{"formula": "AsCl5", "sg": "P21/c", "xc": "optB88-vdW", "remark": "doubtful", "directional harmonic mean hole mass ⟨1/mh*⟩⁻¹ [m₀]": 3.669}
{"formula": "CuMnV2Se7", "sg": "C2, monoclinic", "xc": "GGA-PBEsol", "magnetization M [μ_B/atom]": 0.39}
{"formula": "Ti2SiGe", "sg": "Pmmm, orthorhombic", "case": "biaxially strained by -2.4% in the (100) plane", "xc": "GGA-PBE", "density of states within about 0.2 eV of the Fermi energy [states/eV per atom]": 0.603, "E(ε) − E(0) [meV per atom]": 10.63, "mean in-plane stress (negative in compression) [GPa]": -4.555}
{"formula": "CeFeCoP2", "sg": "I-4m2, tetragonal", "xc": "GGA-PBE", "a-axis length [Å]": 3.721, "cell length c [Å]": 10.85, "mass density [g/cc]": 7.008, "mean nearest-neighbour (NN) spacing [Å]": 2.370}
{"formula": "Eu3Ni4Al4", "sg": "I-43m, cubic", "xc": "PBE+U", "a-axis length [Å]": 7.535}
{"formula": "L12 Fe3Pd", "sg": "Pm-3m", "case": "at 3 GPa, started as P4/mmm", "xc": "LAK", "density of states within about 0.2 eV of the Fermi energy [states/eV per atom]": 0.872, "average vF [10⁵ m/s]": 3.134, "spin polarization ratio near the Fermi energy [%]": -72.84, "highest spin magnetic moment among all atomic sites [μB]": 3.060}
{"formula": "β-tridymite silica", "sg": "P63/mmc, hexagonal", "xc": "HSEsol", "computed direct band gap [eV]": 7.163, "expt.": "SiO2 (P42/mnm): optical gap = 8.75 eV (single crystal, 290 K, optical absorption threshold)"}
{"formula": "GeSi5N8", "sg": "Pm, monoclinic", "case": "biaxially strained by -2.4% in the (010) plane", "xc": "LDA", "longest N–neighbour distance in the first coordination sphere [Å]": 1.800, "strain perpendicular to the (010) plane [%]": 1.202}
{"formula": "TaNbC2", "sg": "R-3m, rhombohedral", "case": "-0.75% uniaxial deformation along [1-100]", "xc": "PET-OMAD-S (machine-learned potential)", "E(ε) − E(0) [meV per atom]": 0.626, "uniaxial tensile stress (negative in compression) [GPa]": -2.399}
{"formula": "In5GaN6", "sg": "P-4m2", "xc": "LDA", "remark": "doubtful: it includes the strain energy of another functional's geometry", "ΔHf [eV/atom]": -0.27}
{"formula": "InGaN2", "sg": "P3m1", "xc": "LDA", "average electron effective mass [m₀]": 0.07}
{"formula": "SnSi2O6", "sg": "C2, monoclinic", "case": "pressurized to 3 GPa", "xc": "r²SCAN", "longest Si–neighbour distance in the first coordination sphere [Å]": 1.632, "volumetric change [%]": -7.499}
{"formula": "NaLiH2", "sg": "P4/mmm, tetragonal", "case": "biaxially strained by -2% in the (001) plane", "xc": "GW (G0W0@PBE)", "computed direct band gap [eV]": 6.100}
{"formula": "CdMnO2", "sg": "C2/m", "case": "+1.6% uniaxial strain along [100]", "xc": "GGA-PBE", "atomic volume [Å³ per atom]": 12.4}
{"formula": "Si5C4Sn", "sg": "R3m, rhombohedral", "xc": "GGA-PBEsol", "ΔHf [eV/atom]": 0.82}
{"formula": "Ge2VSbSe5", "sg": "P3m1, trigonal", "xc": "r2SCAN+rVV10", "magnetization M [μ_B/atom]": 0.23}